La₂PdZn (P2₁/m), Al atom occupying a Zn lattice site (Al_Zn), 1 in 8 by r2SCAN meta-GGA -> lattice constant a 6.058 Å, lattice constant b 4.709 Å, lattice constant c 8.126 Å, mean distance from the doped site to its 9 nearest neighbours 3.116 Å, change in volume per atom 0.358 %
Ru₃NiAl₄ (I4/mmm) by r2SCAN meta-GGA -> lattice constant a 4.174 Å, lattice constant c 11.85 Å
Ta₅Ti₂C₇ (R-3m), Sc atom occupying a Ti lattice site (Sc_Ti), 25% Sc by r2SCAN meta-GGA -> lattice constant a 3.146 Å, lattice constant c 53.94 Å, mean distance from the doped site to its 6 nearest neighbours 2.308 Å, change in volume per atom 1.387 %
RbZn₄As₃ (P4/mmm), Sb atom occupying an As lattice site (Sb_As) (8-fold site), 1 in 12 by r2SCAN meta-GGA -> lattice constant a 4.169 Å, lattice constant c 10.47 Å, mean distance from the doped site to its 8 nearest neighbours 2.754 Å, change in volume per atom 1.607 %
GaAlAsSb (Cm) by r2SCAN meta-GGA -> lattice constant a 18.17 Å, lattice constant b 4.187 Å, lattice constant c 8.372 Å
CaGa₃Al (I4mm) by r2SCAN meta-GGA -> lattice constant a 4.343 Å, lattice constant c 10.70 Å, density 4.544 g/cm³, mean distance to the nearest neighbour 2.687 Å, shortest distance between two atoms 2.481 Å
TiFe₃C (Pm-3m), W atom occupying a Ti lattice site (W_Ti), 1 in 8 by r2SCAN meta-GGA -> lattice constant a 3.715 Å, mean distance from the doped site to its 12 nearest neighbours 2.587 Å, change in volume per atom 0.071 %
Li₂TaBiO₆ (R3), Hf atom occupying a Ta lattice site (Hf_Ta), 1 in 7 by r2SCAN meta-GGA -> lattice constant a 5.220 Å, lattice constant c 14.06 Å, mean distance from the doped site to its 6 nearest neighbours 2.071 Å, change in volume per atom 0.693 %
ScHf₂Rh₄Zn (R-3m) by r2SCAN meta-GGA -> lattice constant a 4.485 Å, lattice constant c 22.06 Å, density 11.39 g/cm³, mean distance to the nearest neighbour 2.711 Å, shortest distance between two atoms 2.679 Å
BaCaPb (Pnma), In atom occupying a Pb lattice site (In_Pb), 1 in 8 by r2SCAN meta-GGA -> lattice constant a 8.957 Å, lattice constant b 5.337 Å, lattice constant c 9.800 Å, mean distance from the doped site to its 9 nearest neighbours 3.587 Å, change in volume per atom 0.412 %
titanium dioxide-II by r2SCAN meta-GGA -> lattice constant a 4.546 Å, lattice constant b 5.513 Å, lattice constant c 4.894 Å; vs observed: a = 4.531, b = 5.501, c = 4.906 Å (powder, on the paper's own axes)
Co₄Pt₃Pd (P4/mmm) by r2SCAN meta-GGA -> lattice constant a 2.670 Å, lattice constant c 14.93 Å
ScHfRhZn (P4mm) by r2SCAN meta-GGA -> lattice constant a 3.262 Å, lattice constant c 6.606 Å, density 9.257 g/cm³, mean distance to the nearest neighbour 2.812 Å, shortest distance between two atoms 2.766 Å
aluminum diboride (P6/mmm) by r2SCAN meta-GGA -> lattice constant a 2.994 Å, lattice constant c 3.267 Å; vs observed: a = 3.006, c = 3.247 Å (AlB2 type)
Y₄IrTe₃ (Cmmm), Sc atom occupying an Y lattice site (Sc_Y) (next to 2 Ir and 4 Te), 1 in 16 by r2SCAN meta-GGA -> lattice constant a 8.834 Å, lattice constant b 12.24 Å, lattice constant c 4.211 Å, mean distance from the doped site to its 6 nearest neighbours 3.034 Å, change in volume per atom -0.780 %
platinum(II) sulfide (P4₂/m), Hf atom occupying a Pt lattice site (Hf_Pt) (site 1 of 3), 1 in 16 by r2SCAN meta-GGA -> lattice constant a 6.485 Å, lattice constant c 6.634 Å, mean distance from the doped site to its 4 nearest neighbours 2.545 Å, change in volume per atom 1.354 %